First-principles data

## Ti$_2$TaS$_6$ (space group C2/m, no. 12)
r²SCAN+rVV10 results
volume: 19.9 Å^3/atom

## ZrRhZn$_2$ (space group Pmmn, no. 59)
DFT (r2SCAN) results
volume: 15.6 Å^3/atom

## CuMg$_{30}$VO$_{32}$ (space group Pmmm, no. 47)
r²SCAN+U results
volume: 9.3 Å^3/atom

## Sc$_8$PtAl$_2$ (space group Immm, no. 71)
DFT (r2SCAN) results
volume: 21.6 Å^3/atom

## MnIrPt$_6$ (space group C2/m, no. 12)
DFT (r2SCAN) results
volume: 15.0 Å^3/atom

## Pd8AlSb2 (space group C2/m)
DFT (r2SCAN) results
volume: 16.3 Å^3/atom

## Y$_6$Ir$_2$In (space group Immm, no. 71)
DFT (r2SCAN) results
volume: 26.4 Å^3/atom

## Nb$_4$SiC$_3$ MAX phase
DFT (r2SCAN) results
volume: 12.6 Å^3/atom

## MgV$_2$(PO$_4$)$_2$(OH)$_2$ (space group P-1, no. 2)
r²SCAN+U results
volume: 10.4 Å^3/atom

## HfZrMnFe (space group F-43m)
DFT (r2SCAN) results
volume: 17.5 Å^3/atom

## Y4IrAl12 (space group Im-3m)
DFT (r2SCAN) results
volume: 18.8 Å^3/atom

## La$_2$Mn$_3$FeSi$_4$ (space group P-4m2, no. 115)
DFT (r2SCAN) results
volume: 17.9 Å^3/atom

## Th$_3$PaSe$_4$ (space group I4/mmm, no. 139)
r²SCAN+rVV10 results
volume: 25.3 Å^3/atom

## YSc$_2$ZnO (space group P4/mmm, no. 123)
DFT (r2SCAN) results
volume: 17.9 Å^3/atom

## Y2Fe3Rh2B4 (space group Fmmm)
DFT (r2SCAN) results
volume: 12.3 Å^3/atom

## ZnFe2(SO4)4·14H2O (space group P-1)
r²SCAN+U+rVV10 results
volume: 9.0 Å^3/atom

## La$_4$InGe$_2$ (space group I-42d, no. 122)
DFT (r2SCAN) results
volume: 30.8 Å^3/atom

## Mg$_3$CoAl$_3$Si$_2$ (space group P-62m, no. 189)
DFT (r2SCAN) results
volume: 16.3 Å^3/atom

## Y3CoAl3Si2 (space group P-62m)
DFT (r2SCAN) results
volume: 18.8 Å^3/atom

## TlCdPuCl$_6$ (space group P-31c, no. 163)
r²SCAN+rVV10 results
volume: 31.0 Å^3/atom

## Zr$_3$N$_4$ (space group R-3m, no. 166)
DFT (r2SCAN) results
volume: 12.3 Å^3/atom
observed: Zr3N4 (I-43d): volume = 10.94 Å³/atom (diffraction)

## Zn2SnAs3 (space group Cc)
r²SCAN+rVV10 results
volume: 23.8 Å^3/atom

## ZrTiCu2Ge4 (space group P4mm)
DFT (r2SCAN) results
volume: 15.7 Å^3/atom

## RuPd$_2$In$_3$ (space group P4/mmm, no. 123)
DFT (r2SCAN) results
volume: 17.1 Å^3/atom